Calculated properties

PBEsol run on hcp lanthanum finished: volume = 34.5 Å³/atom; vs experiment: La (Fm-3m): volume = 37.03 Å³/atom (diffraction)
PET-OMAD-S+D3(BJ) (machine-learned potential) run on HfSi5N8 (Pm) (remark: without LO-TO splitting) finished: top optical phonon = 1104 cm-1
revPBE run on rocksalt germanium selenide, -1.5% biaxial strain in the (001) plane finished: volume = 23.6 Å³/atom; vs experiment: unstrained GeSe (Pnma): volume = 22.57 Å³/atom (diffraction)
PBE run on Ga6TeS2Se3, sheet finished: mean distance to the nearest neighbour = 2.454 Å, height between the outermost atoms = 5.063 Å, lattice constant a = 6.579 Å, mean distance from the Ga site to its 4 nearest neighbours = 2.482 Å
PBE run on tetragonal CaMgF₄ (No. 123), +2% biaxial strain in the (100) plane finished: volume = 12.4 Å³/atom
LAK run on orthorhombic Ta₂WTiSi₄ (No. 25) (remark: doubtful: it includes the strain energy of another functional's geometry) finished: energy of formation = -0.16 eV/atom
optB88-vdW run on monoclinic BiSeS (No. 12) finished: volume = 26.3 Å³/atom
AM05 run on cubic BAs (F-43m) finished: computed smallest direct gap = 3.209 eV; vs experiment: smallest direct gap = 4.12 eV (zinc blende, 300 K, spectroscopic ellipsometry)
PBE+D3(BJ) run on AuGaS2 (P-6m2) (remark: doubtful) finished: volume = 23.1 Å³/atom
PBE+D3(BJ) run on TaMoS2Se2 (P3m1), at 3 GPa finished: density of states within about 0.2 eV of the Fermi level = 0.444 states/eV per atom
PBEsol run on ScAlAs2 (R3m) finished: mean electron mass = 0.91 m_e
PET-MAD-S 1.6 (machine-learned potential) run on Bi2CdO4 (I4/mmm), at 4 GPa finished: volume = 14.5 Å³/atom; vs experiment: Bi2CdO4 (I41/amd) at ambient pressure: volume = 17.49 Å³/atom (293 K, diffraction)
PBE run on tetragonal AgScSe₂ (No. 141), -2% uniaxial strain along [110] finished: lattice constant a = 5.453 Å, lattice constant c = 12.23 Å, density = 5.681 g/cm³, mean distance to the nearest neighbour = 2.717 Å, shortest distance from Sc to its first shell of neighbours = 2.706 Å, longest distance from Sc to its first shell of neighbours = 2.749 Å; vs experiment: unstrained AgScSe2 (orthorhombic, AgErSe2 type, P212121): density = 5.33 g/cm³ (X-ray density)
LDA run on orthorhombic WMoO₆ (No. 74), -0.5% biaxial strain in the (100) plane finished: volume = 13.4 Å³/atom
PBEsol run on rhombohedral SrAl₂ZrO₆ (No. 155) finished: volume = 10.2 Å³/atom
optB88-vdW run on MnBi2S4 (R-3m) finished: hole mass (harmonic mean over directions) = 0.446 m_e, largest spin moment on one atom = 4.405 μB
PBE run on tetragonal Sr₃ZrTi₂O₉ (No. 123), -3% biaxial strain in the (001) plane finished: strain normal to the (001) plane = 1.811 %
PBE+D3(BJ) run on orthorhombic carbon dioxide (No. 46), -1% biaxial strain in the (010) plane finished: energy relative to the unstrained cell = 1.789 meV/atom, mean in-plane stress, positive in tension = -3.229 GPa
PBE run on rhombohedral RhCo₄Ni₂ (No. 160) finished: volume = 11.6 Å³/atom
PBEsol run on cubic SnSiO₄ (No. 216) (remark: without LO-TO splitting) finished: top optical phonon = 1082 cm-1
vdW-DF-cx run on orthorhombic Re₂FeCu (No. 25) finished: net moment = 0.36 μB/atom
PBEsol run on Mg5Zn3O8 (R3m), -2.25% biaxial strain in the (0001) plane, other dimensions held finished: computed smallest direct gap = 2.570 eV
PBE0@PBE run on cubic cesium fluorosilicate (No. 225) finished: computed band gap = 10.15 eV
rSCAN run on monoclinic Pb₂SiGe₃ (No. 8) finished: density of states within about 0.2 eV of the Fermi level = 0.069 states/eV per atom